Formula & Space group & System & Functional & Remark & Result & expt. \\
\hline
Au₁₀BiSn & C2 & uniaxially strained by +1.6% along [100] & DFT-PBE & - & density of states N(E) averaged over approximately EF ± 0.4 eV 0.317 states/eV per atom; strain energy Es 0.882 meV per atom; σ (uniaxial, tension positive) 0.925 GPa & - \\
GaIMnSe₂ & P2/m & - & DFT-HSE06 & - & net magnetization 0.00 Bohr magnetons per atom & - \\
Mg₂STe & Cm & - & SevenNet-0 (machine-learned potential) & - & E_f -1.11 eV atom⁻¹ & - \\
CoLa₃O₈Sn & Cmcm & - & PBE+U & - & largest single-site spin moment (m_max) 2.990 μ_B & - \\
Li2Cr3TeO8 & R-3m & - & revTPSS & - & net magnetization 0.57 Bohr magnetons per atom & - \\
Ge₂Si₃Sn & P3m1 & biaxially strained by -2.4% in the (101̄0) plane & GFN1-xTB (tight binding) & - & cell volume per atom 23.5 Å³/atom & - \\
MnO & R3̄m & uniaxially strained by +1% along [112̄0] & rigid-ion Morse (force field) & - & cell volume per atom 11.0 Å³/atom & unstrained MnO (Fm-3m): volume = 10.98 Å³/atom (diffraction) \\
AuIn₃ & C2/m & biaxially strained by -1.5% in the (001) plane & PET-MAD-S 1.6 (machine-learned potential) & doubtful: it relaxed to a cell whose proportions differ from the given one's by over 8% & cell volume per atom 24.4 Å³/atom & - \\
AgCl₅Li₄ & I4/mmm & - & PET-MAD-S 1.6 (machine-learned potential) & - & cell volume per atom 18.3 Å³/atom & - \\
Ge₅Si₆Sn & P3m1 & uniaxially strained by +2% along [0001] & PW91 & - & density of states N(E) averaged over approximately EF ± 0.4 eV 0.085 states/eV per atom & - \\
GeSiO4 & Cmmm & +0.8% biaxial strain in the (001) plane & GW (G₀W₀@LDA) & - & theoretical smallest valence-to-conduction band gap at the same k-point 5.347 eV & - \\
GeSe₃Sn₂ & P3̄m1 & - & DFT-PBE & - & cell volume per atom 26.3 Å³/atom & - \\
rock-salt AgCl & Fm-3m & +3.38% shear strain between [110] and [001] & DFT-PBE & - & theoretical smallest valence-to-conduction band gap at the same k-point 2.874 eV & unstrained AgCl (Fm-3m): smallest direct gap = 5.15 eV (single crystal, direct transition at zone centre) \\
Ge₃Pb & P4̄m2 & - & DFT (LDA) & - & bulk modulus B 57 GPa & - \\
Ga₅In₃Se₈ & - & sheet & HSE06@PBE & - & theoretical smallest valence-to-conduction band gap at the same k-point 2.737 eV & - \\
Cr₃Li₄O₁₆V₅ & Cm & - & PBE+U & - & net magnetization 0.54 Bohr magnetons per atom & - \\
Al₃AsS₃ & R3m & - & DFT-PBEsol & - & mass per unit volume 3.147 g/cm3; average nearest-neighbor distance 2.454 Å; length of lattice vector a 7.655 Å; cell length c 7.861 Å; ⟨d⟩ from the Al site to its 3 NNs 2.503 Å & - \\
Fe₂Ni₃Pt₃ & P4̄m2 & biaxially strained by -3% in the (001) plane & EAM (force field) & - & strain energy Es 11.28 meV per atom; average of the two in-plane principal stresses (tension taken as positive) -5.288 GPa & - \\
hcp Sc & P63/mmc & +1.5% biaxial strain in the (10-10) plane & MACE-MPA-0 (machine-learned potential) & - & cell volume per atom 24.8 Å³/atom & unstrained Sc (P63/mmc): volume = 25.00 Å³/atom (diffraction) \\
MoO₉Re₂ & P4/mmm & - & DFT-PBEsol & - & E_f -1.77 eV atom⁻¹ & - \\
Y3InN4 & C2/m & C2/m order with 46% unlike pairs & DFT-PBE & - & relative energy taking the C2/m atomic ordering with 42% unlike-species pairs as zero 4.640 meV per atom & - \\
As₃B₄In₄Sb₅ & Pmm2 & - & DFT-PBEsol & - & density of states N(E) averaged over approximately EF ± 0.4 eV 0.202 states/eV per atom & - \\
GeNi₄Si₃ & Pm & - & DFT-PBE & - & mass per unit volume 6.452 g/cm3; average nearest-neighbor distance 2.303 Å; length of lattice vector a 5.246 Å; b lattice parameter 3.378 Å; cell length c 5.688 Å; lattice parameter β (conventional cell) 90.05 ° & - \\
Au₂Th & P6/mmm & - & DFT-r2SCAN & - & cell volume per atom 22.7 Å³/atom & volume = 22.06 Å³/atom (diffraction) \\